DFT results

DFT-r2SCAN run on trigonal Ge2N10Sc7 [P-3m1] finished: volume = 12 Å³/atom
r2SCAN+rVV10 run on orthorhombic Cs3Te4V [Cmc21] finished: volume = 46 Å³/atom
r2SCAN+U run on triclinic KNiO2 [P-1] finished: volume = 15 Å³/atom
DFT-r2SCAN run on monoclinic Ca7Ge6La2O34Pb6Si3 [Pm] finished: volume = 15 Å³/atom
DFT-r2SCAN run on Hf2ZrB2C2 [R3m] finished: volume = 12 Å³/atom
DFT-r2SCAN run on Zr4Mo3Re3Tc2 [P-6m2] finished: volume = 18 Å³/atom
DFT-r2SCAN run on orthorhombic FeNiPt [Imm2] finished: volume = 13 Å³/atom
DFT-r2SCAN run on orthorhombic Ga2Li4Zn [Cmcm] finished: volume = 15 Å³/atom
DFT-r2SCAN run on hexagonal Co3Mn [P63/mmc] finished: volume = 12 Å³/atom
DFT-r2SCAN run on CaSn3 [Pm-3m] finished: volume = 27 Å³/atom; vs measured: volume 26.49 Å³/atom (diffraction)
r2SCAN+rVV10 run on tetragonal InPS2Se2 [P-4] finished: volume = 26 Å³/atom
DFT-r2SCAN run on GaAlB2O6 [C2/c] finished: volume = 8 Å³/atom
DFT-r2SCAN run on monoclinic Cl2MoO2 [C2/m] finished: volume = 22 Å³/atom
r2SCAN+U run on MgFeScO4 [P4122] finished: volume = 11 Å³/atom
DFT-r2SCAN run on cubic AgCdP [F-43m] finished: volume = 20 Å³/atom
DFT-r2SCAN run on tetragonal Al6Co5Fe5Si4 [I-4] finished: volume = 11 Å³/atom
DFT-r2SCAN run on monoclinic BaGa2La2O8Pb [P21] finished: volume = 15 Å³/atom
r2SCAN+rVV10 run on monoclinic S3SbSc [P21/m] finished: volume = 23 Å³/atom
r2SCAN+rVV10 run on rhombohedral Cu6S7SeV2 [R3m] finished: volume = 19 Å³/atom
r2SCAN+rVV10 run on rhombohedral Cu3RbSe2 [R-3m] finished: volume = 22 Å³/atom
DFT-r2SCAN run on trigonal Al4LaNaSi4 [P-3m1] finished: volume = 22 Å³/atom
DFT-r2SCAN run on orthorhombic B2LaOs2 [Fddd] finished: volume = 15 Å³/atom
DFT-r2SCAN run on orthorhombic BaGaGeSi4 [Pnma] finished: volume = 21 Å³/atom
DFT-r2SCAN run on Cs6K4Pd3Pt2C10 [C2/m] finished: volume = 27 Å³/atom